Compound, Symmetry, Case, Functional, Remark, Result, lab value
TiV2CN2, P-6m2, on the lattice of TiW2CN2, PBE, -, density of states within about 0.2 eV of the Fermi level 0.582 states/eV per atom; spin polarisation near the Fermi level -33.51 %; largest spin moment on one atom 0.614 μB, -
tetragonal ordered Cd0.5Zn0.5Se, "P-4m2, No. 115", uniaxial strain ε = -2% along [001], PBE+D3, -, "energy relative to the unstrained cell 1.013 meV/atom; uniaxial stress, positive in tension -0.647 GPa", -
zinc-blende GaP, F-43m, -2% biaxial strain in the (111) plane, PBEsol, -, "shear modulus (Hill average) 54.09 GPa; Young's modulus (Hill average) 136.8 GPa; energy relative to the unstrained cell 10.38 meV/atom; mean in-plane stress, positive in tension -4.088 GPa; Poisson's ratio (Hill average) 0.265", "unstrained GaP (F-43m): shear modulus 55.3 GPa (isotropic average of measured elastic constants), Poisson's ratio 0.31 (single crystal); unstrained GaP (zincblende, F-43m): Young's modulus 142.9 GPa (isotropic polycrystal average)"
zinc-blende BeSe, F-43m, +1.2% uniaxial strain along [110], PBEsol on HSE06 bands + SOC, -, "electron mobility at 300 K (mean over directions) 555.6 cm²/(V s); electron mobility at 300 K (along the stress) 729.0 cm²/(V s); electron mobility at 300 K (across the stress, on average) 469.0 cm²/(V s); hole mobility at 300 K (mean over directions) 307.9 cm²/(V s); hole mobility at 300 K (along the stress) 191.4 cm²/(V s); hole mobility at 300 K (across the stress, on average) 366.2 cm²/(V s)", -
trigonal SnAg, "P-3m1, No. 164", -, LDA, -, volume 21.0 Å³ per atom, -
B2 PdCu, Pm-3m, -, PBEsol, doubtful, resistivity at 300 K 4.4 μΩ cm, "resistivity 5.48 μΩ cm (polycrystal, 295 K, resistometry)"
rutile germanium oxide, -, -, PBEsol, -, mean electron effective mass 0.23 electron masses, -
half-Heusler titanium cobalt antimonide, -, biaxially strained by +1.2% in the (001) plane, PBEsol, -, "hole mass (harmonic mean over directions) 0.757 m_e; energy relative to the unstrained cell 4.320 meV/atom; mean in-plane stress, positive in tension 3.656 GPa", "unstrained TiCoSb (half-Heusler C1b, F-43m): hole mass 1.9 m_e (single crystal, heavy holes, ARPES)"
cubic AlPd2Sc, "Fm-3m, No. 225", at the lattice parameters of ScPd2Sn, PBEsol, -, mean distance to the nearest neighbour 2.813 Å; mean distance from the Al site to its 8 nearest neighbours 2.813 Å, -
tetragonal ordered Zr0.25Ti0.5Hf0.25N, "P4mm, No. 99", -, PBEsol, -, computed band gap 0.00 eV, -
B1 rubidium hydride, -, -, GW (G0W0@PBE), -, computed smallest direct gap 5.082 eV, "optical gap 4.91 eV (at an unstated temperature, by optical transmission)"
tetragonal ordered Hf0.25Zr0.75N, "I4/mmm, No. 139", -, MACE-MPA-0 (machine-learned potential), -, elastic constant C44 100.4 GPa; Poisson's ratio (Hill average) 0.289; longitudinal speed of sound in a polycrystal 6.992 km/s; transverse speed of sound in a polycrystal 3.807 km/s; elastic Debye temperature 550.8 K, -
rhombohedral AlInO3, "R3m, No. 160", biaxially strained by +1.2% in the (0001) plane, PBEsol, -, lattice constant a 3.281 Å; lattice constant c 17.75 Å; density 5.711 g/cm³; mean distance to the nearest neighbour 1.941 Å; shortest distance from In to its first shell of neighbours 2.166 Å; longest distance from In to its first shell of neighbours 2.191 Å, -
hexagonal Nb2TaCN2, "P-6m2, No. 187", -, PBEsol, -, volume 10.8 Å³ per atom, -
antiperovskite Ca3NBi, -, -, LAK, -, volume 24.0 Å³ per atom, volume 23.36 Å³/atom (diffraction)
LiF, Fm-3m, -, PBEsol0, -, computed smallest direct gap 12.11 eV, "band gap 14.2 eV (single crystal, direct)"
wurtzite GaN, P63mc, -, GFN1-xTB (tight binding), -, volume 13.0 Å³ per atom, volume 11.52 Å³/atom (diffraction)
wurtzite carborundum, -, biaxially strained by -2.25% in the (10-10) plane, PET-OMat-S+D3(BJ) (machine-learned potential), -, lowest optical phonon at the zone centre (negative if imaginary) 246.1 cm⁻¹; mean lattice thermal conductivity at 300 K 681.0 W/(m K); lattice thermal conductivity across the c axis at 300 K 711.1 W/(m K); lattice thermal conductivity along the c axis at 300 K 620.9 W/(m K); mean lattice thermal conductivity at 300 K with a single isotope of each element 783.1 W/(m K), "unstrained SiC (6H, P63mc): thermal conductivity 490 W/(m K) (single crystal, in the basal plane, 300 K, high purity), thermal conductivity 273 W/(m K) (single crystal, along c, 300 K, semi-insulating); unstrained SiC (phase not stated): thermal conductivity 5 W/(cm K) (approximate)"
hexagonal diamond elemental silicon, "P63/mmc, No. 194", pressure: 8 GPa, rSCAN, -, mean electron effective mass 0.26 electron masses, Si (phase not stated) at ambient pressure: electron mass 0.19 m_e (smallest effective mass)
cubic Mg2Si (dimagnesium silicide), "Fm-3m, No. 225", "+1.6% [111] uniaxial strain, lateral dimensions fixed", PBEsol, -, "energy relative to the unstrained cell 1.853 meV/atom; uniaxial stress, positive in tension 1.760 GPa", -
rock-salt CaSe, Fm-3m, -, PBEsol, -, volume 25.3 Å³ per atom, -
tetragonal PbAl, "P4/mmm, No. 123", -, rSCAN, doubtful, density of states within about 0.4 eV of the Fermi level 0.520 states/eV per atom, -
hexagonal titanium diboride, -, biaxially strained by -1% in the (0001) plane, r²SCAN, -, "resistivity times mean free path, ρλ (along c) 25.29 10⁻¹⁶ Ω m²; energy relative to the unstrained cell 3.752 meV/atom; mean in-plane stress, positive in tension -7.282 GPa", -
rock-salt ZrN, Fm-3m, +1.5% shear strain between [110] and [001], PBEsol, -, mean distance to the nearest neighbour 2.276 Å; shortest distance from N to its first shell of neighbours 2.276 Å; longest distance from N to its first shell of neighbours 2.276 Å, -